MnPd2Ag [P4/mmm], under 16 GPa; DFT-PBEsol; net magnetization: 1.08 μ_B/atom
C6H8N8O8 [C2/m], at 3 GPa; HSE06+D3; cell volume per atom: 8.6 Å^3/atom; vs expt.: C6H8N8O8 (C2/m) at ambient pressure: volume = 9.69 Å³/atom (294 K, diffraction)
NbVRu3Si2 [R3m], ε_biax = +1% in the (0001) plane; DFT (r2SCAN); cell volume per atom: 14.7 Å^3/atom
FeCoSn [P63/mmc]; DFT-PBEsol; mass density: 9.422 g/cm3; mean distance to the closest neighbouring atom: 2.512 angstrom; a: 4.294 angstrom; lattice parameter c: 5.154 angstrom; average of the 11 shortest interatomic distances from the Sn site: 2.669 angstrom; vs expt.: a = 4.189, c = 5.208 Å (polycrystal, 295 K, powder X-ray diffraction)
Ti3SeTe5 [P3m1], on the lattice of Zr3SeTe5; r²SCAN+D3(BJ); electronic DOS in a window of about ±0.2 eV centered on the Fermi energy: 0.446 states/eV per atom
CoRuAs [F-43m]; PET-OMat-S (machine-learned potential); heat of formation: 0.01 eV per atom
C7H8N4Te [P21]; HSE06+D3(BJ); calculated direct gap E_g,dir: 2.379 eV
Sc2Mn4SiGeC2 [Amm2]; PET-OMat-S (machine-learned potential); minimum optical phonon frequency ω_min at the Γ point (imaginary modes negative): 138.9 cm⁻¹
GeSiCSn [I212121], -1% axial strain in the [010] direction; evGW@r²SCAN; calculated direct gap E_g,dir: 1.180 eV
PdZn [Pmmn]; hybrid DFT (HSE06); cell volume per atom: 14.7 Å^3/atom; vs expt.: PdZn (P4/mmm): volume = 14.06 Å³/atom (diffraction)
La3Y3P2As4 [C2], +3% axial strain in the [010] direction; SevenNet-0 (machine-learned potential); strain energy per atom: 5.337 meV/atom; σ (uniaxial, tension positive): 2.178 GPa
Pd2In3 [P-3m1]; vdW-DF3-opt2; electronic DOS in a window of about ±0.2 eV centered on the Fermi energy: 0.302 states/eV per atom
Mn5Co6In [Cmmm]; SevenNet-l3i5 (machine-learned potential); bulk modulus: 117 GPa
Ba2IrPdIn4 [Amm2]; DFT (r2SCAN); cell volume per atom: 26.8 Å^3/atom
In2PAs [P3m1]; DFT (r2SCAN); minimum optical phonon frequency ω_min at the Γ point (imaginary modes negative): 38.51 cm⁻¹
CaSn2S3 [P-3m1]; DFT-PBEsol; minimum optical phonon frequency ω_min at the Γ point (imaginary modes negative): 58.10 cm⁻¹
Ba4CuAuAs2 [P4/mmm]; hybrid DFT (HSE06); calculated band gap: 0.65 eV
C2H2N2O [Pnma], under 4 GPa; G0W0+BSE; E_B of the lowest-lying direct exciton: 2.631 eV; optical gap (lowest bright exciton): 6.102 eV; refractive index at 589 nm including excitonic effects: 1.692
Ag2HgSiSeTe3 [Cm], Cm order with 50% unlike pairs; DFT (r2SCAN); mass density: 6.159 g/cm3; mean distance to the closest neighbouring atom: 2.564 angstrom; a: 12.90 angstrom; unit cell dimension b: 8.666 angstrom; lattice parameter c: 8.739 angstrom; angle β between the conventional lattice vectors a and c: 90.31 deg
CBr3F3Ge [C2/m]; rVV10; electron effective mass: 1.66 m_e
GaBSb2 [P-4m2]; MACE-MPA-0 (machine-learned potential); G_VRH: 25.40 GPa; polycrystalline Young's modulus (Hill): 67.24 GPa; elastic stiffness constant C11: 93.46 GPa; elastic stiffness constant C12: 36.43 GPa; elastic stiffness constant C13: 56.47 GPa; elastic stiffness constant C33: 89.74 GPa
SrRuFeP2 [I-4m2]; MS-B86bl; heat of formation: -0.76 eV per atom
Cs2NaInCl6 [Fm-3m]; DFT-PBEsol (remark: doubtful); harmonic average of the effective mass of holes over crystal directions: 1.584 m_e
AuAg6 [R-3m], under 2.5 GPa; GFN1-xTB (tight binding); cell volume per atom: 18.7 Å^3/atom